Calculated properties

Calculations on Sr2NiP (Amm2) with HSE12s yield a density of states within about 0.2 eV of the Fermi level of 0.647 states/eV per atom and a mean Fermi velocity of 2.894 10⁵ m/s. Calculations on Zr6WPt (I4/mmm) with DFT (r2SCAN) (remark: without LO-TO splitting) yield a highest zone-center phonon of 203 cm-1. With AM05, we obtain for Si5C3Ge2 (Imm2) (remark: doubtful: it includes the strain energy of another functional's geometry) a formation energy of 0.10 eV/atom. Calculations on Tl4SbPBi2 (I-4) with r2SCAN+SOC (remark: doubtful: it includes the strain energy of another functional's geometry) yield a formation energy of 0.13 eV/atom. Calculations on TaNiB4 (Cmmm) with DFT-PBEsol yield a lowest optical phonon at the zone centre (negative if imaginary) of 50.27 cm⁻¹, an electron-phonon coupling constant λ of 0.893 and an electrons' mean free path at 300 K of 2.521 nm. Calculations on ScInAl2N4 (P2/m) with DFT-PBEsol (remark: doubtful) yield a hole mass (harmonic mean over directions) of 0.551 m_e. With PET-MAD-S 1.6 (machine-learned potential), we obtain for La2RhAu (R3m) a bulk modulus of 60 GPa. Calculations on D019 Fe3Sn (P6_3/mmc) (uniaxial strain ε = +1% along [1-100]) with WC yield a magnetic moment of 1.74 μB/atom. When Fe3Sn (P63/mmc) is measured, the net moment is 1.7 μB/atom (at 2 K, by SQUID magnetometry, on a single crystal). Calculations on Zr3S2Te4 (P3m1) with rVV10 yield a bulk modulus of 32 GPa. Calculations on Ga3BN2P2 (P3m1) with DFT-PBEsol yield a bulk modulus of 135 GPa. With hybrid DFT (HSE06), we obtain for Sc3Ir2Sn3 (P-62m) a density of states within about 0.2 eV of the Fermi level of 0.304 states/eV per atom. Calculations on TiCo7 (Fm-3m) (on the lattice of TiRh7) with r2SCAN+rVV10 (remark: doubtful) yield a density of states within about 0.2 eV of the Fermi level of 0.537 states/eV per atom, a spin polarisation near the Fermi level of -22.87 % and a largest spin moment on one atom of 2.014 μB. With DFT-PBEsol, we obtain for Ti2Sn3C5 (R3m) (remark: doubtful) an electron effective mass of 0.75 m_e. Calculations on BaLa2YRu (P4/mmm) with HISS+SOC yield a computed band gap of 0.00 eV. With DFT-PBEsol, we obtain for Ti8Mo2NiPt (I4/mmm) (-1.5% biaxial strain parallel to (100)) a density of states within about 0.4 eV of the Fermi level of 1.263 states/eV per atom, an energy relative to the unstrained cell of 4.582 meV/atom and a mean in-plane stress, positive in tension of -3.208 GPa. With optB88-vdW, we obtain for Ca2RuGa3 (R-3m) a computed band gap of 0.00 eV.